Simulation summary

At the GGA-PBEsol level, the (100) face of C1 Ge2 Si5 (I-4) (13.2 Å thick film) (remark: doubtful: it includes the strain energy of another functional's geometry) shows a surface energy of 1.5 J/m2.
At the HSE06+D3(BJ) level, a (110) surface slab of ZnS (zinc monosulfide) (t ≈ 10 Å, outermost S atoms replaced with O) shows an ionization energy of 6.2 eV.
At the HSE06@PBE level, a sheet of Sb2Te3 (Pnma) (1 layer) shows a calculated smallest direct gap of 1.212 eV.
According to rigid-ion Morse (force field), Ba2 Ca1 O12 Sr1 Ti4 (I4/mmm) (remark: doubtful: the cell and its end members may not have kept one structure) has an energy of mixing from BaSrTi2O6 and BaCaTi2O6 in the P4/mmm structure of 1.692 meV/atom.
According to GGA-PBEsol, neutral Li_Pb in Li2 Mg1 Pb1 (P63/mmc) (24-atom cell, μi = μi(pure element)) has a formation energy of 1.8 eV.
At the WC level, Hf1 Nb2 O8 Zr1 (I-42m) (remark: doubtful: it includes the strain energy of another functional's geometry) shows an energy of mixing from HfNbO4 and ZrNbO4 in the P-4m2 structure of -0.019 meV/atom.
According to HSE06@PBE, the (110) face of ordered CsBr0.5I0.5 (P4/mmm) (12.4 Å thick film) has an electron affinity of 1.2 eV.
At the revPBE level, the (010) face of Cl4 Mn1 Na2 (Pbam) (12.0 Å thick film) shows a largest spin moment on one atom of 4.658 μB.
According to GGA-PBE, Ta_Mo in a sheet of Mo1 S1 Se1 (site fraction 1/12) has a net spin moment of the cell of 0.983 μB and a largest spin moment on one atom of 0.092 μB.
According to rigid-ion Morse (force field), low cristobalite (silicon(IV) oxide) has a volume of 13 Å³/atom. As measured, it has a volume of 14.27 Å³/atom (296 K, diffraction).
According to GGA-PBE, In1 N3 Sc1 Y1 (Imm2) has a volume of 13 Å³/atom.
According to rSCAN, the (111) face of antifluorite dimagnesium germanide (Fm-3m) (11.1 Å thick film) has an electron affinity of 2.7 eV.